Crystal	Symmetry	Case	Method	Result	experiment
TlCu3SeS	C2/m	-	HISS	m_e* 0.37 mₑ	-
rhombohedral Pb2GeSi7	R3m	-	r²SCAN	volume per atom 23.9 Å³ per atom	-
orthorhombic scandium oxybromide	Imma	-	HSE06+D3(BJ)	theoretical bandgap energy 4.93 eV	-
cubic BNbO4	F-43m	-1% isotropic strain within the (001) plane	HSE	theoretical direct band gap 6.309 eV	-
trigonal Zr3PtS4Se4	P3m1	-	rVV10	formation energy -1.16 eV atom⁻¹	-
La2CdO2	I4/mmm	on the lattice of La2ZnO2	DFT-LDA	theoretical bandgap energy 0.00 eV	-
B2 barium telluride	-	-	PET-MAD-S 1.6 (machine-learned potential)	volume per atom 37.9 Å³ per atom	BaTe (Fm-3m): volume 42.62 Å³/atom (diffraction)
orthorhombic BaRh2GaP	Fmm2	-	GGA-PBEsol	volume per atom 19.8 Å³ per atom	-
monoclinic AgBi3O6	P2/m	-	HSE03	theoretical bandgap energy 1.32 eV	-
tetragonal NiAg2Si	I4/mmm	-	r²SCAN	formation energy 0.24 eV atom⁻¹	-
rhombohedral InAl3PSb3	R3m	-	AM05	volume per atom 28.4 Å³ per atom	-
trigonal LaPt2PdSi2	P-3m1	-	MACE-MPA-0 (machine-learned potential)	volume per atom 18.2 Å³ per atom	-
trigonal Hf3PtSe8	P-3m1	-	HSE06+D3(BJ)	formation energy -1.26 eV atom⁻¹	-
monoclinic YScS3	C2/m	-	rVV10	hole effective mass (harmonic mean over directions) 1.062 mₑ; G_VRH 18.62 GPa; Young's modulus E in the Hill approximation 48.17 GPa; maximum zone-centre vibrational frequency of the computational cell 327.8 cm-1; enthalpy of mixing ΔH_mix from the P-3m1 end members Sc2S3 and Y2S3 14.46 meV atom⁻¹; Poisson's ratio from the Hill-averaged bulk and shear moduli 0.294	-
rhombohedral SrTlB2O6	R-3	-	r²SCAN	mass density 5.217 g cm⁻³; mean distance to the closest neighbouring atom 1.570 Å; a-axis length 5.065 Å; cell length c 17.61 Å; Tl-site bond length averaged over the 6 nearest neighbours 2.244 Å	-
rhombohedral silver gallium telluride	R-3m	-	r²SCAN+D4	volume per atom 24.4 Å³ per atom	AgGaTe2 (I-42d): volume 29.51 Å³/atom (diffraction)